Computed values

Within PBEsol, the (1 0 0) surface of Ti2SiGe [Pmn21] (film 7.3 angstroms in thickness) is found to have a work function of 4.0 eV.
Within PET-OMAD-S (machine-learned potential), the (11-20) surface of Mg4TeSe3 [R3m] (film 4.3 angstroms in thickness) is found to have a surface energy of 0.4 J/m2.
Within RPBE, AlN [Fm-3m] is found to have a volume of 9 Å³/atom. When AlN (P63mc) is measured, the volume is 10.43 Å³/atom (diffraction).
Within r²SCAN, a substitutional vanadium impurity at the titanium site in ZrTiSi2 [Pmn21] (sublattice concentration 1/8) is found to have a density of states within about 0.4 eV of the Fermi level of 0.367 states/eV per atom.
TiSiN2O [Cm] was studied in PBEsol, where its energy of formation equals -1.8 eV/atom.
Within PBEsol, a substitutional strontium impurity at the cerium site in MgCePd [P-62m] (11.1% Sr substitution) is found to have a density of states within about 0.4 eV of the Fermi level of 2.782 states/eV per atom, a spin polarisation near the Fermi level of 49.28 %, a net spin moment of the cell of 6.674 μB and a largest spin moment on one atom of 0.684 μB.
The (1 0 0) surface of O'3-sodium nickel oxide [C2/m] (film 10.0 angstroms in thickness) was studied in vdW-DF-cx, where its work function equals 5.0 eV.
LiPd2Cu [Fm-3m] was studied in PBE, where its lattice constant a equals 6.006 Å, its density equals 8.686 g/cm³, its mean distance to the nearest neighbour equals 2.601 Å and its shortest distance between two atoms equals 2.601 Å.
A substitutional iron impurity at the molybdenum site in a sheet of TaMoS4 (25% Fe substitution) was studied in PBEsol (remark: doubtful), where its height between the outermost atoms equals 3.141 Å, its mean distance from the doped site to its 6 nearest neighbours equals 2.292 Å and its change in area per atom equals -1.607 %.
Within PBE, Cd3FeO4 [Fmmm] (remark: not the ground state) is found to have a net moment of 0.3 μB/atom.
Within PBE0, LiGeNbO5 [Pnma] is found to have a calculated band gap of 5.8 eV.
Within PBEsol, Te substituting for As in Sr2AsH [P4/mmm] (under -1% of biaxial strain in the (001) plane (on the ordered crystal's own axes), 1 in 8) is found to have a density of states within about 0.4 eV of the Fermi level of 0.121 states/eV per atom.